First-principles data

* Na2CO3 [C2/m], +1.5% biaxial strain in the (001) plane: PBEsol+D3(BJ) atomic volume 11 Å3/atom; vs measured: unstrained Na2CO3 (C2/m): volume = 11.52 Å³/atom (diffraction)
* MoP [No. 187], -3% uniaxial strain along [11-20]: GGA-PBEsol wavenumber of the lowest-lying optical phonon at the Brillouin zone centre (negative if imaginary) 413.8 cm-1
* NaCuCoO2 [Pnma]: PBE+U net magnetic moment μ 0.6 Bohr magnetons per atom
* LaBiGa₂O₆ [No. 123], at 10 GPa: GGA-PBE atomic volume 11 Å3/atom
* WVO₄ [No. 51]: GGA-PBE formation energy per atom -2.0 eV/atom
* cubic CsGeCl₃: GGA-PBE calculated Eg^dir 0.654 eV
* HfTaC2 [R-3m]: TPSS density of states within about 0.2 eV of the Fermi energy 0.280 states/eV per atom, mean Fermi speed 7.467 10⁵ m/s
* NaAgS [I4/mmm]: MACE-MPA-0 (machine-learned potential) atomic volume 28 Å3/atom
* cubic perovskite NaNbO₃: WC calculated Eg^dir 2.389 eV; vs measured: NaNbO3 (Pbcm): smallest direct gap = 4.45 eV (295 K, spectroscopic ellipsometry)
* PtS₂, 2D sheet: GGA-PBEsol average two-dimensional elastic modulus E2D 82.86 N/m
* Fe3NiB4 [Cm], +1% uniaxial strain along [100]: GGA-PBE a-axis lattice constant 5.823 Å, cell parameter along the b axis 5.948 Å, unit-cell parameter c 3.963 Å, calculated density 7.003 g/cm^3, average nearest-neighbour interatomic distance 1.963 Å, shortest Ni–neighbor distance in the first coordination shell 2.111 Å
* fcc Sb [Fm-3m]: LDA (remark: doubtful) mean Fermi speed 14.08 10⁵ m/s
* Mn6IrPt [P-6m2], +1.5% biaxial strain in the (0001) plane, other dimensions held: r²SCAN (remark: doubtful: it includes the strain energy of another functional's geometry) elastic strain energy 24.73 meV atom⁻¹
* BiGaSeTe₂, 2D sheet, on the lattice of BiSbSeTe2: PBE0@PBE valence band maximum below the vacuum level 6.2 eV
* low quartz (SiO₂), -3% biaxial strain in the (0001) plane: non-SCC DFTB (tight binding) atomic volume 12 Å3/atom; vs measured: unstrained SiO2 (P3121): volume = 12.58 Å³/atom (diffraction)
* hexagonal Ni₂In [No. 194], at 2.5 GPa: optB88-vdW (remark: doubtful) density of states within about 0.2 eV of the Fermi energy 0.637 states/eV per atom
* Cs₂LiSbBr₆ [No. 38]: GGA-PBE formation energy per atom -1.4 eV/atom
* ScBN₂ [No. 187], on the lattice of AlBN2: r²SCAN+rVV10 (remark: doubtful) density of states within about 0.2 eV of the Fermi energy 0.089 states/eV per atom
* ZnSnO₂ [No. 99]: PBE+D3(BJ) calculated Eg^dir 1.781 eV
* PbSi₂CGe₂ [No. 156]: r²SCAN density of states within about 0.2 eV of the Fermi energy 0.256 states/eV per atom
* MoCoGe [No. 189]: PET-OMat-S (machine-learned potential) atomic volume 14 Å3/atom
* MgGeN₂ [No. 156]: GGA-PBEsol (remark: doubtful: the gap is so narrow that the bands may be inverted) electron band mass 0.12 m0
* TiS2, sheet, on the lattice of HfS2: LDA electron affinity 5.8 eV
* Ba2ZrTiO6 [P4/mmm], at 4 GPa: PBEsol+D3(BJ) calculated Eg 2.4 eV; vs measured: Ba2ZrTiO6 (alloy, Pm-3m) at ambient pressure: band gap = 3.3 eV (diffuse reflectance)
* 4H-SiC [No. 186], started as P63mc: GGA-PBE calculated density 3.172 g/cm^3, average nearest-neighbour interatomic distance 1.894 Å, a-axis lattice constant 3.094 Å, unit-cell parameter c 10.13 Å, minimum Si–neighbor distance d_min 1.893 Å; vs measured: density = 3.21 g/cm³ (mixed 4H and 6H, ceramic, sintered with 1.5 wt% C added, about 0.6 wt% O in powder), a = 3.08 Å (4H, may contain about 1 at% Al, X-ray diffraction)
* PbSi3C2Ge2 [Cmm2], -2% uniaxial strain along [001]: revPBE calculated Eg 0.0 eV
* face-centered cubic Pd: MACE-MPA-0 (machine-learned potential) atomic volume 16 Å3/atom; vs measured: volume = 14.75 Å³/atom (diffraction)
* Fe₃Ga [No. 139]: GGA-PBEsol (remark: not the ground state) net magnetic moment μ 0.4 Bohr magnetons per atom
* CuP₂SbSe₆ [No. 163]: GLLB-SC (remark: doubtful) hole conductivity effective mass (directional harmonic mean) 0.994 m0
* VW₃ [No. 65]: r²SCAN maximum first-shell W–neighbour separation r_max 3.166 Å
* La₂LuAlO₆ [No. 12], +1.6% uniaxial strain along [001]: r²SCAN hole conductivity effective mass (directional harmonic mean) 1.346 m0, elastic strain energy 2.597 meV atom⁻¹, tension-positive uniaxial stress 4.267 GPa
* TiMoSe₄ [No. 187], +2% uniaxial strain along [0001]: GGA-PBE (remark: doubtful) density of states within about 0.2 eV of the Fermi energy 0.205 states/eV per atom